Computed values

We ran DFT-LDA on a nanosheet of BiSb3Se2Te4 and found that its E_vac − E_CBM is 4.79 eV.

We ran optB88-vdW on cubic boron nitride (at 1.5 GPa) and found that its cell volume per atom is 6.0 Å^3/atom. When BN (F-43m) at ambient pressure is measured, the volume is 5.91 Å³/atom (diffraction).

We ran DFT-LDA on Ni3Sb in R-3m and found that its net magnetic moment μ is 0.19 Bohr magnetons per atom.

When Ti2V3MoN6 in P3m1 is calculated with DFT (PBE), the D(E) averaged from about 0.4 eV below to about 0.4 eV above EF is 0.693 states/eV per atom.

We ran PET-OMat-S+D3(BJ) (machine-learned potential) on In3Ga2AlSb6 in P3m1 (remark: without LO-TO splitting) and found that its ω_max(Γ) is 309 cm-1.

We ran r2SCAN meta-GGA on WReS4 in P-6m2 and found that its D(E) averaged from about 0.2 eV below to about 0.2 eV above EF is 0.611 states/eV per atom.

We ran DFT (PBEsol) on LiBi in P4/mmm and found that its theoretical density is 7.745 g/cc, its avg. NN distance rNN is 3.154 angstrom, its lattice constant a is 3.307 angstrom, its c-axis length is 4.232 angstrom and its ⟨dNN⟩ (Li site, 12-fold coordination) is 3.205 angstrom. In the lab, it shows a density of 7.43 g/cm³ (tetragonal, X-ray) and a = 3.364, c = 4.246 Å (room-temperature powder X-ray diffraction).

We ran DFT (PBE) on Mn3Al9P in P63/mmc and found that its cell volume per atom is 14.0 Å^3/atom.

When BaSr2Nb3O9 in P4/mmm (+2.4% biaxial strain in the (110) plane) is calculated with SCAN, the D(E) averaged from about 0.4 eV below to about 0.4 eV above EF is 0.254 states/eV per atom.

When Na2BiSbO6 in R3 (+0.5% biaxial strain in the (0001) plane) is calculated with r2SCAN meta-GGA (remark: doubtful), the hole effective mass mh* harmonically averaged over directions is 5.686 mₑ.

When Ni3Au3Sn2 in Pm (+1% biaxial strain in the (001) plane) is calculated with DFT (PBEsol), the lattice constant a is 5.549 angstrom, the lattice constant b is 4.271 angstrom, the c-axis length is 5.483 angstrom, the theoretical density is 13.48 g/cc, the avg. NN distance rNN is 2.612 angstrom and the distance from tin to the closest atom in its first coordination shell is 2.554 angstrom.

We ran rev-vdW-DF2 on HfNbCN in P3m1 and found that its cell volume per atom is 11.4 Å^3/atom.

We ran PET-OMAD-S (machine-learned potential) on Mg6GaSb in P-6m2 and found that its lowest zone-center optical phonon frequency (negative if imaginary) is 87.13 cm-1.

When Ge2SbGaTe5 in P3m1 (at 2 GPa) is calculated with DFT-LDA, the theoretical bandgap energy is 0.00 eV.

We ran DFT (PBE) on NiAs-type titanium monosulfide (-0.5% uniaxial strain along [0001]) and found that its lattice constant a is 3.264 angstrom, its c-axis length is 6.432 angstrom, its theoretical density is 4.474 g/cc, its avg. NN distance rNN is 2.477 angstrom, its distance from titanium to the closest atom in its first coordination shell is 2.477 angstrom and its distance from Ti to its farthest first-shell neighbor is 2.477 angstrom. As measured, unstrained TiS (P63/mmc) has a = 3.299, c = 6.38 Å (diffraction) and a density of 4.57 g/cm³ (x-ray).

When AcN (actinium nitride) in P63mc is calculated with r2SCAN meta-GGA, the lattice constant a is 4.287 angstrom, the c-axis length is 6.272 angstrom, the theoretical density is 8.019 g/cc and the avg. NN distance rNN is 2.543 angstrom.

We ran DFT-LDA on TaMo3S4Se4 in P3m1 and found that its D(E) averaged from about 0.4 eV below to about 0.4 eV above EF is 0.212 states/eV per atom.

When Pb2SbTaS6 in C2/m is calculated with SevenNet-l3i5 (machine-learned potential), the bulk modulus is 53 GPa.

We ran HSE06@PBE on a sheet of SnPtSe4 (+0.5% biaxial strain in its plane) and found that its E_vac − E_CBM is 4.44 eV.

We ran rigid-ion Morse (force field) on Ge2SnSiO8 in Immm and found that its cell volume per atom is 9.8 Å^3/atom.

When NiFe in C2/m (-1.5% uniaxial strain along [010]) is calculated with PET-OMat-S (machine-learned potential), the cell volume per atom is 11.2 Å^3/atom. In experiments on unstrained NiFe (P4/mmm), the volume is 11.49 Å³/atom (diffraction).

We ran PET-MAD-S 1.6+D3(BJ) (machine-learned potential) on 21R-silicon carbide in R3m (+4.5% uniaxial strain along [0001]) and found that its cell volume per atom is 10.6 Å^3/atom. As measured, unstrained SiC (P3m1) has a volume of 10.34 Å³/atom (diffraction).

We ran SevenNet-l3i5 (machine-learned potential) on KNaCo4Se4 in C2/m (-0.75% biaxial strain in the (001) plane) and found that its strain energy Es is 0.473 meV per atom and its average in-plane stress (σxx + σyy)/2 (tensile > 0) is -0.526 GPa.

When MgRuO3 in R-3 is calculated with r2SCAN+rVV10, the theoretical bandgap energy is 0.00 eV.